DFT results

PW91 predicts that MgCNi3 (Pm-3m) (+2% biaxial strain in the (001) plane) has an average DOS within approximately ±0.2 eV of the Fermi level of 0.861 states/eV per atom. AM05 predicts that CaCu5-type Cu5Y has an average DOS within approximately ±0.2 eV of the Fermi level of 0.502 states/eV per atom. DFT-LDA predicts that Ag2AlCu (I-4m2, No. 119) has an average DOS within approximately ±0.2 eV of the Fermi level of 0.290 states/eV per atom and a Fermi-surface average of vF of 10.28 10⁵ m/s. DFT (PBEsol) predicts that hcp hafnium (shear strain of +6.75% between the [1-100] and [11-20] directions) has an average DOS within approximately ±0.2 eV of the Fermi level of 0.899 states/eV per atom, an unscreened plasma energy averaged over polarisation directions of 4.264 eV, a direction-averaged ρλ of 12.43 10⁻¹⁶ Ω m², an E_strained − E_unstrained of 17.26 meV per atom and a shear stress τ of 3.737 GPa. DFT (PBEsol) predicts that CuNiSn (I4mm, No. 107) (in the unit cell of NiCuAl) has an average DOS within approximately ±0.2 eV of the Fermi level of 0.326 states/eV per atom, a Fermi-surface average of vF of 7.191 10⁵ m/s, an unscreened plasma energy averaged over polarisation directions of 6.566 eV, an in-plane Drude plasma frequency of 6.993 eV, a c-axis Drude plasma frequency of 5.617 eV and a direction-averaged ρλ of 9.214 10⁻¹⁶ Ω m². optB88-vdW gives GeTi (P6_3/mmc, No. 194) an average DOS within approximately ±0.2 eV of the Fermi level of 0.318 states/eV per atom. PW91 gives C15 HfMo2 an average DOS within approximately ±0.2 eV of the Fermi level of 0.541 states/eV per atom. DFT-LDA gives Cu2Sc (I4/mmm, No. 139) an average DOS within approximately ±0.2 eV of the Fermi level of 0.374 states/eV per atom and a Fermi-surface average of vF of 5.091 10⁵ m/s. DFT (PBE) gives TiAl3 (Cmmm) (on the lattice of CuAl3) an average DOS within approximately ±0.2 eV of the Fermi level of 0.533 states/eV per atom and a Fermi-surface average of vF of 4.741 10⁵ m/s. DFT-LDA gives AgCuAl2 (P-6m2) an average DOS within approximately ±0.2 eV of the Fermi level of 0.255 states/eV per atom and a Fermi-surface average of vF of 8.211 10⁵ m/s. DFT (r2SCAN) predicts that AgAl (P-6m2, No. 187) has an average DOS within approximately ±0.2 eV of the Fermi level of 0.221 states/eV per atom and a Fermi-surface average of vF of 10.37 10⁵ m/s. PBE+rVV10L predicts that A15 Ta3Si (Pm-3n) has an average DOS within approximately ±0.2 eV of the Fermi level of 1.069 states/eV per atom. DFT (r2SCAN) gives GaTi2 (P6_3/mmc, No. 194) (biaxial ε∥ = -4.5%, (0001) plane) an average DOS within approximately ±0.2 eV of the Fermi level of 0.865 states/eV per atom, an E_strained − E_unstrained of 70.97 meV per atom and an average in-plane stress (tensile positive) of -17.41 GPa. PW91 predicts that BaGa2H2 (P-3m1, No. 164) has an average DOS within approximately ±0.2 eV of the Fermi level of 0.051 states/eV per atom. WC gives Al3Pt2 (P-3m1, No. 164) an average DOS within approximately ±0.2 eV of the Fermi level of 0.174 states/eV per atom. vdW-DF2 gives Ni3Ta (I4/mmm, No. 139) (in the unit cell of TaGa3) an average DOS within approximately ±0.2 eV of the Fermi level of 0.527 states/eV per atom, a Fermi-surface average of vF of 3.618 10⁵ m/s and a largest atomic spin magnetic moment of 0.000 μB. DFT (r2SCAN) predicts that CNTi2 (P4/mmm, No. 123) (in the unit cell of Zr2CN) has an average DOS within approximately ±0.2 eV of the Fermi level of 0.431 states/eV per atom and a Fermi-surface average of vF of 4.799 10⁵ m/s. DFT (PBE) predicts that CsCl-type RuZr has an average DOS within approximately ±0.2 eV of the Fermi level of 0.307 states/eV per atom, a Fermi-surface average of vF of 6.966 10⁵ m/s, an unscreened plasma energy averaged over polarisation directions of 4.970 eV and a direction-averaged ρλ of 15.64 10⁻¹⁶ Ω m². Experimentally, unstrained Ag (Fm-3m) has a plasma energy of 9.01 eV (Drude fit by eye to infrared optical constants). DFT (r2SCAN) predicts that hcp Ag (P63/mmc) (+3% uniaxial strain along [1-100]) has an average DOS within approximately ±0.2 eV of the Fermi level of 0.274 states/eV per atom, a Fermi-surface average of vF of 13.83 10⁵ m/s, an unscreened plasma energy averaged over polarisation directions of 9.181 eV, a direction-averaged ρλ of 8.555 10⁻¹⁶ Ω m² and a stress along the uniaxial loading direction (positive for tension) of 2.587 GPa. DFT-LDA gives C6Y (Pm-3m, No. 221) (in the unit cell of YB6) an average DOS within approximately ±0.2 eV of the Fermi level of 0.223 states/eV per atom. DFT (PBE) gives AlNiBN (P4/nmm) an average DOS within approximately ±0.2 eV of the Fermi level of 0.188 states/eV per atom. DFT-LDA predicts that BaSn (Cmcm, No. 63) has an average DOS within approximately ±0.2 eV of the Fermi level of 0.387 states/eV per atom and a Fermi-surface average of vF of 3.181 10⁵ m/s. DFT (PBE) predicts that LaCuSb2 (P4/nmm) (remark: doubtful: the k-mesh, or the interpolation on it, may be too coarse) has an average DOS within approximately ±0.2 eV of the Fermi level of 0.321 states/eV per atom. DFT (r2SCAN) predicts that fluorite-type lutetium dihydride (biaxial ε∥ = +1.5%, (001) plane) has an average DOS within approximately ±0.2 eV of the Fermi level of 0.184 states/eV per atom, a Fermi-surface average of vF of 7.632 10⁵ m/s, an unscreened plasma energy averaged over polarisation directions of 5.220 eV, an in-plane Drude plasma frequency of 5.239 eV, a c-axis Drude plasma frequency of 5.181 eV and a direction-averaged ρλ of 14.08 10⁻¹⁶ Ω m². DFT (PBEsol) gives AuLiSn (P6_3/mmc, No. 194) an average DOS within approximately ±0.2 eV of the Fermi level of 0.269 states/eV per atom, a GH of 17.02 GPa, a modulus of elasticity (Hill average) of 47.28 GPa, a C11 of 126.1 GPa, a C12 of 86.49 GPa and a C13 of 37.65 GPa. DFT (PBEsol) gives RhCuAl2 (P4/mmm) an average DOS within approximately ±0.2 eV of the Fermi level of 0.292 states/eV per atom, a Fermi-surface average of vF of 7.393 10⁵ m/s, a GH of 73.27 GPa, a modulus of elasticity (Hill average) of 191.7 GPa, a C11 of 229.7 GPa and a C12 of 131.6 GPa. DFT (PBE) gives Li5Y (P6/mmm, No. 191) an average DOS within approximately ±0.2 eV of the Fermi level of 0.837 states/eV per atom. Experiment gives Ir (Fm-3m) a product of resistivity and mean free path of 3.8 10⁻¹⁶ Ω m² (film, 295 K, by Fuchs' model, Fuchs-Sondheimer fit of resistivity against thickness). DFT (PBE) predicts that Ir (iridium) (biaxial ε∥ = -1.5%, (001) plane) has an average DOS within approximately ±0.2 eV of the Fermi level of 0.924 states/eV per atom, a Fermi-surface average of vF of 7.856 10⁵ m/s, an unscreened plasma energy averaged over polarisation directions of 10.73 eV, an in-plane Drude plasma frequency of 10.65 eV, a c-axis Drude plasma frequency of 10.88 eV and a direction-averaged ρλ of 3.655 10⁻¹⁶ Ω m². DFT (r2SCAN) predicts that hcp strontium has an average DOS within approximately ±0.2 eV of the Fermi level of 1.262 states/eV per atom, a Fermi-surface average of vF of 3.348 10⁵ m/s, an unscreened plasma energy averaged over polarisation directions of 2.898 eV, an in-plane Drude plasma frequency of 2.587 eV, a c-axis Drude plasma frequency of 3.437 eV and a direction-averaged ρλ of 28.25 10⁻¹⁶ Ω m². DFT (PBEsol) gives CaSn (Cmcm, No. 63) (in the unit cell of BaSn) an average DOS within approximately ±0.2 eV of the Fermi level of 0.512 states/eV per atom, a Fermi-surface average of vF of 4.208 10⁵ m/s, an unscreened plasma energy averaged over polarisation directions of 2.704 eV and a direction-averaged ρλ of 34.28 10⁻¹⁶ Ω m². DFT (PBEsol) gives LaC2 (lanthanum dicarbide) (I4/mmm, No. 139) (in the unit cell of CaC2) an average DOS within approximately ±0.2 eV of the Fermi level of 0.297 states/eV per atom and a Fermi-surface average of vF of 7.970 10⁵ m/s. DFT (PBEsol) predicts that AlCNb (P4/nmm, No. 129) has an average DOS within approximately ±0.2 eV of the Fermi level of 0.432 states/eV per atom.